PBEsol gives ilmenite TiCdO₃ [No. 148] ((0001) in-plane biaxial strain of +2%) (remark: without LO-TO splitting) a highest phonon wavenumber at q = 0 (without LO–TO splitting) of 655 cm⁻¹. In experiments on unstrained TiCdO3 (R-3), the highest zone-centre phonon is 694 cm⁻¹ (powder, Raman spectroscopy).
PBE gives Pt3NiGe2Si2 [Pm] (+0.8% biaxial strain in the (010) plane) a longest Ge bond length in the first coordination shell of 2.870 Å and a (010) out-of-plane strain of -0.967 %.
PET-OMat-S (machine-learned potential) predicts that monoclinic AgMo₇ [No. 12] has a cell volume per atom of 16.0 Å3/atom.
PBE gives rhombohedral PbSiGe₂ [No. 160] ((112̄0) in-plane biaxial strain of -3%) a cell volume per atom of 26.2 Å3/atom.
MACE-MPA-0 (machine-learned potential) predicts that rhombohedral AlInSc₂O₆ [No. 146] ((0001) in-plane biaxial strain of +1%) has an energy difference ΔE with respect to the unstrained lattice of 2.484 meV per atom and a ⟨σ_∥⟩ (tension positive) of 3.509 GPa.
PBE gives Ca6N2PAs [P4/mmm] a theoretical E_gap of 0.72 eV.
r²SCAN predicts that monoclinic Te [No. 12] has an average band velocity magnitude at E_F of 5.567 10⁵ m/s.
r²SCAN gives Pt2IrIn [P4/mmm] (remark: doubtful: it includes the strain energy of another functional's geometry) an enthalpy of formation of -0.22 eV/atom.
PBEsol predicts that spinel CdIn2O4 [Fd-3m] (remark: without LO-TO splitting) has a highest phonon wavenumber at q = 0 (without LO–TO splitting) of 584 cm⁻¹.
PBE0@PBE predicts that Sr2HfZrO6 [P4/mmm] (at 6 GPa) has a theoretical E_gap of 6.14 eV.
TPSS predicts that a 2D form of NiBr₂ (lattice parameters set to NiCl₂ values) has a magnetization M of 0.67 Bohr magnetons per atom.
PBEsol predicts that CdHgS2 [Cm] (+0.5% uniaxial strain along [100]) has a theoretical E_gap of 0.22 eV.
r²SCAN predicts that trigonal Co₂K₂B₂O₇ [No. 163] has a largest local magnetic moment (spin contribution) of 2.990 μ_B.
PBEsol gives trigonal SnCuAg [No. 156] (lattice parameters set to AgCuAl values) (remark: doubtful) an average band velocity magnitude at E_F of 10.50 10⁵ m/s.
PBE predicts that trigonal ZrSiC₂ [No. 156] has a hole eff. mass (directional harmonic avg.) of 0.248 m_e.
LDA predicts that Al2PAs [P3m1] (+0.5% uniaxial strain along [11-20]) has a cell volume per atom of 21.2 Å3/atom.